DFT results

compound; space group; method; shear modulus [GPa]; Young's modulus [GPa]; measured
alpha-NaN₃; -; r2SCAN meta-GGA; 10; 27; -
ScNiAl4; Cmcm; r2SCAN meta-GGA; 65; 161; -
CoMoB; Pnma, No. 62; r2SCAN meta-GGA; 195.4; 489; -
Ga₂Pt₄GdCs; P6̄m2, No. 187; r2SCAN meta-GGA; 22; 58; -
Th₃Lu₂C; R3̄m, No. 166; r2SCAN meta-GGA; 39.9; 99; -
Pd₂MnZr; Fm3̄m, No. 225; r2SCAN meta-GGA; 31; 87; -
hexagonal ReB₂; -; r2SCAN meta-GGA; 291; 686; shear modulus = 276 GPa (polycrystal, 300 K, resonant ultrasound spectroscopy), Young's modulus = 642 GPa (polycrystal, 300 K, resonant ultrasound spectroscopy)
VRb₂OCl₄; P4mm, No. 99; r²SCAN+U; 9; 23; -
ScAuSi; P-6m2; r2SCAN meta-GGA; 74; 185; -
HgCdS2; I-42d; r²SCAN+rVV10; 15; 41; -
WNa₂O₄; Fddd, No. 70; r2SCAN meta-GGA; 13; 35; -
Ga₂LiBrCl₆; Cc, No. 9; r²SCAN+rVV10; 6.9; 17; -
LaIrIn2; Cmcm; r2SCAN meta-GGA; 27; 74; -
NaOH; P2₁/c, No. 14; r²SCAN+rVV10; 21; 54; -
Ni₃LiB₂; P6₂22, No. 180; r2SCAN meta-GGA; 84; 220; -
NaPS₃; P2₁/m, No. 11; r2SCAN meta-GGA; 5.4; 14; -
Ru₇Nb₉; Pm3̄m, No. 221; GGA-PBE; 27.9; 80; -
VTiBa₂O₆; I4mm, No. 107; r2SCAN meta-GGA; 85; 209; -
Ti3ZnC; Pm-3m; r2SCAN meta-GGA; 117; 282; -
β-WB; Cmcm, No. 63; GGA-PBE; 189.4; 480; Young's modulus = 608 GPa (β, orthorhombic Bf CrB-type)
Cr₆GeSe; Pm3̄, No. 200; GGA-PBE; 111; 285; -
TlSb₄F₁₃; I4̄, No. 82; r²SCAN+rVV10; 13; 33; -
Mn₄ScTh; Cmc2₁, No. 36; r2SCAN meta-GGA; 52; 121; -
Pd₂SbSe₃; P2₁, No. 4; r2SCAN meta-GGA; 21; 58; -